DFT results

According to DFT-r2SCAN, interstitial He in RuSi2 in Cmce has a net spin moment change of the simulation cell after inserting one helium atom of 0.00 μB.

According to DFT-HSE06, double perovskite Ca2MnReO6 in P2_1/c, #14 has a calculated minimum vertical gap between the valence and conduction bands of 1.45 eV.

According to DFT-r2SCAN, hexagonal Zr5Sb3P in P6_3/mcm, #193 has a K_0 of 119 GPa.

At the DFT-r2SCAN level, hexagonal Pu2Ga in P6_3/mmc, #194 shows a calculated bandgap energy of 0.00 eV.

According to DFT-r2SCAN, tetragonal KNa2BN2 in I4/mmm, #139 has a formation energy per atom of -0.66 eV/atom.

According to DFT-r2SCAN, K2W2O7 in P21/c has a G-modulus of 32 GPa and an elastic modulus (E) of 82 GPa.

According to the study of a defect in HSE06 (in r2SCAN's lattice), V on Al's site in luzonite Ga3AlAs4 in P-43m has a defect acceptor charge transition level (CTL) relative to E_V from the HSE06 hybrid functional of 1.32 eV and a distance of the deepest charge transition level from the closer band edge, calculated with HSE06 of 0.34 eV.

According to DFT-r2SCAN, hexagonal LiIr in P-6m2, #187 has a formation energy per atom of -0.25 eV/atom.

At the r2SCAN+rVV10 level, ullmannite-type PdSbS in P213 shows a K_0 of 101 GPa.

At the HSEsol level, rhombohedral MgCN2 in R-3m, #166 shows a calculated bandgap energy of 5.06 eV.

According to DFT-r2SCAN, monoclinic CuPtS2 in C2/m, #12 has a volume of 17.8 A^3/atom.

According to DFT-r2SCAN, a B interstitial defect in orthorhombic BaNiGe in Pnma, #62 (remark: with the framework broken) has a binding energy of a single interstitial B atom of -0.93 eV.

According to DFT-r2SCAN, rock salt DyS has a density of 7.75 g cm⁻³ and a DOS(E_F) of 0.42 per eV per atom.

At the r2SCANh level, sinoite (Si2ON2) shows a calculated minimum vertical gap between the valence and conduction bands of 6.44 eV, a density of 2.82 g cm⁻³ and a ΔE vs. competing phases of -26 meV per atom. When Si2ON2 (Cmc21) is measured, the density is 2.84 g/cm³ (sinoite).

At the r2SCAN+rVV10 level, cubic Fe6ZnInN2 in Fm-3m, #225 shows a formation energy per atom of -0.04 eV/atom.

At the a learned potential, on a structure that the potential relaxed and DFT didn't level, cubic CoAs in F-43m, #216 shows a MLIP-relaxed volume (no DFT relaxation) of 17.76 A^3/atom, a ΔE_f with both energy and relaxation from an ML potential instead of DFT of 0.181 eV/atom and a ML-potential decomposition energy (negative if stable, structure relaxed by the potential and not by DFT) of 519 meV per atom. As measured, CoAs (Cmcm) has a volume of 13.43 Å³/atom (diffraction). As measured, CoAs (Pnma) has a formation enthalpy of -40.6 kJ/mol (298.15 K).

At the DFT-r2SCAN level, Pb2MgTeO6 in Fm-3m shows a volume of 12.7 A^3/atom. Experimentally, it has a volume of 12.72 Å³/atom (diffraction).

According to r2SCAN+DMFT at 600 K with a fixed double counting, FeCo2B in Pnma (double counting: fixed, kelvin: 600) has a percentage of magnetic-ion-derived states at the poorer edge of the DMFT gap E_g, reported as 0 if E_g is zero or set by a wide band of 0.00 %.

At the r2SCAN+rVV10 level, the (100) surface of UCo3Si2 in C2/m shows a surface energy γ of 2.24 J/m2.

According to HSEsol, monoclinic Mg7Ga16SnTe16Se16 in C2, #5 has a net spin moment of 0.00 μ_B/atom.

According to optB86b-vdW, cubic AcH3 in Fm-3m, #225 has a calculated bandgap energy of 0.74 eV.

At the DFT-r2SCAN level, monoclinic Sr3CaHf4O12 in Pm, #6 shows a G-modulus of 97 GPa and an elastic modulus (E) of 243 GPa.

According to DFT-r2SCAN, the (101) facet of orthorhombic HfTaC in Pnma, #62 has a surface energy γ of 2.55 J/m2.

According to DFT-r2SCAN, triclinic Zr15ReO32 in P1, #1 has a G-modulus of 110 GPa and an elastic modulus (E) of 284 GPa.